Task: estimate the CHGNet 0.3.0 (machine-learned potential) result for cubic Ba2SnPbO6 in No. 225 (+1.6% biaxial strain in the (110) plane).
Answer: volume 16.0 Å³/atom

Q: What does DFT (PBE) give for trigonal ordered GaP0.5Sb0.5 in No. 156?
A: The density is 4.802 g/cm³, the mean distance to the nearest neighbour is 2.470 Å, the lattice constant a is 4.132 Å, the lattice constant c is 6.835 Å and the mean distance from the Ga site to its 4 nearest neighbours is 2.545 Å.

Task: estimate the DFT (PBE) result for orthorhombic SmCoCu4Sn in No. 62.
Answer: volume 15.7 Å³/atom

Task: estimate the DFT (PBE) result for tetragonal LaTaO4 (lanthanum tantalate) in No. 115.
Answer: volume 12.8 Å³/atom
In the lab, LaTaO4 (Cmc21) shows a volume of 13.70 Å³/atom (diffraction).

Q: What does TPSS give for orthorhombic HfTa2W2C5 in No. 44?
A: The density of states within about 0.2 eV of the Fermi level is 0.403 states/eV per atom.

Q: What does DFT (PBEsol) give for an atomically thin sheet of GeSSe (+2% biaxial strain in its plane)?
A: The mean distance to the nearest neighbour is 2.486 Å, the height between the outermost atoms is 2.860 Å, the shortest distance from Ge to its first shell of neighbours is 2.458 Å and the longest distance from Ge to its first shell of neighbours is 2.540 Å.

Task: estimate the rev-vdW-DF2 result for trigonal CdGeSb2Te5 in No. 156 (-2.25% biaxial strain in the (0001) plane, other dimensions held).
Answer: mean distance to the nearest neighbour 2.982 Å, shortest distance from Cd to its first shell of neighbours 2.987 Å and longest distance from Cd to its first shell of neighbours 3.004 Å

Task: estimate the HSE06@PBE result for cubic GeO2 (germanium dioxide) in No. 198.
Answer: calculated band gap 5.15 eV
When GeO2 (rutile, P42/mnm) is measured, the band gap is 4.68 eV.

Task: estimate the SevenNet-0 (machine-learned potential) result for orthorhombic W3VGeSi7 in No. 44.
Answer: formation energy -0.37 eV/atom

Task: estimate the HSE06@PBE result for orthorhombic RuOS in No. 31 (+1.6% biaxial strain in the (001) plane, other dimensions held).
Answer: calculated smallest direct gap 2.812 eV

Task: estimate the DFT (PBEsol) result for orthorhombic Pb2ZrTiO6 (PZT 50/50) in No. 25 (started as Pmm2) (remark: doubtful).
Answer: mean electron effective mass 0.99 m_e

Q: What does DFT (PBE) give for rhombohedral PtNi5Al2 in No. 166 (at 6 GPa)?
A: The density of states within about 0.2 eV of the Fermi level is 0.740 states/eV per atom.

Q: What does DFT (PBEsol) give for rock salt lanthanum arsenide in No. 225 (+1% uniaxial strain along [110]) (remark: doubtful)?
A: The density of states within about 0.2 eV of the Fermi level is 0.115 states/eV per atom.

Task: estimate the PBE0 result for orthorhombic LiBiZr2Se6 in No. 25 (at 0.5 GPa).
Answer: calculated smallest direct gap 2.427 eV

Task: estimate the SevenNet-l3i5 (machine-learned potential) result for tetragonal Fe5Co4Pt2Ni3 in No. 99 (remark: doubtful: it relaxed to a cell whose proportions differ from the given one's by over 8%).
Answer: lowest optical phonon at the zone centre (negative if imaginary) 49.55 cm⁻¹

Task: estimate the PET-MAD-S 1.6 (machine-learned potential) result for Cd4SSe2Te in Pm (-1% biaxial strain in the (001) plane).
Answer: volume 29.1 Å³/atom

Task: estimate the DFT (PBEsol) result for MgIn4P4O in P-43m.
Answer: formation energy 0.07 eV/atom

Task: estimate the DFT (PBE) result for monoclinic TaVO5 in No. 6 (at 3 GPa).
Answer: hole mass (harmonic mean over directions) 1.801 m_e

Task: estimate the rigid-ion Morse (force field) result for monoclinic ordered Ge0.5Si0.5O2 in No. 5 (-1.5% uniaxial strain along [001]).
Answer: energy relative to the unstrained cell 0.386 meV/atom and uniaxial stress, positive in tension -0.518 GPa

Task: estimate the rSCAN result for hexagonal CaMnN2 in No. 194 (spins alternating (0001) planes) (remark: doubtful: it includes the strain energy of another functional's geometry).
Answer: energy relative to the ferromagnetic start -7.02 meV per Mn atom

Q: What does DFT (PBE) give for orthorhombic Al3B5C in No. 38?
A: The longest distance from Al to its first shell of neighbours is 2.481 Å.

Q: What does B3LYP give for trigonal HgZn2SeTe2 in No. 156 (at 6 GPa)?
A: The calculated band gap is 0.97 eV.

Task: estimate the DFT (PBEsol) result for Ba2ScTaO6 in P4/mmm (remark: doubtful).
Answer: hole mass (harmonic mean over directions) 1.629 m_e

Q: What does MACE-MPA-0 (machine-learned potential) give for rhombohedral SrAg3AuSb2 in No. 160?
A: The volume is 23.9 Å³/atom.